chalcopyrite AgGaS2, neutral vacant Ga site, 32-atom host supercell | PBE (remark: doubtful) | net spin magnetization integrated over the cell 0.281 μB | largest local magnetic moment (spin contribution) 0.026 μB
AuBr [P42/ncm] | r2SCAN+D3(BJ) | average electron effective mass 0.71 m0
CoFe [Cmmm] | MACE-MPA-0 (machine-learned potential) | average volume per atom 11.6 Å³/atom [experiment: CoFe (Pm-3m): volume 11.66 Å³/atom (diffraction)]
ilmenite NiTiO3(0001) surface [R-3], 9.2 Å thick | PET-OMat-S (machine-learned potential) | γ_surf 1.11 J m-2